DFT results

formula	space group	case	theory	remark	formation energy [eV/atom]	measured
FrKGaAgCl6	F-43m	-	HSE06	-	-1.4	-
VCo3	Pm-3m	-	r2SCAN	-	0.0	-
B7NSb6	I-4m2	-	r2SCAN+D3(BJ)	doubtful: it includes the strain energy of another functional's geometry	0.5	-
Ga2BiSb	Pmm2	-	r2SCAN	-	-0.1	-
La2ZnPtO6	P21/c	-	vdW-DF-cx	doubtful: it includes the strain energy of another functional's geometry	-2.4	-
CH8N4O4Se	P-1	-	rVV10	-	-0.5	-
TiVMn2S8	P-1	P-1 ordering, 33% unlike pairs	MACE-MPA-0 (machine-learned potential)	doubtful: it includes the strain energy of another functional's geometry	-0.8	-
Ba2SbBr	R-3m	-	HSE06	-	-1.7	-
GaAl3N3As	P3m1	-	SCAN+rVV10	-	-0.9	-
WNi5Al4	P4/mmm	-	r2SCAN	-	-0.5	-
MgNi2	Fd-3m	-	LDA	-	-0.2	MgNi2 (P63/mmc): formation enthalpy = -53.09 kJ/mol, or -0.1834 eV/atom (calorimetry)
Ca2AgCuS2F2	P-4m2	-	PET-MAD-S 1.6 (machine-learned potential)	-	-2.2	-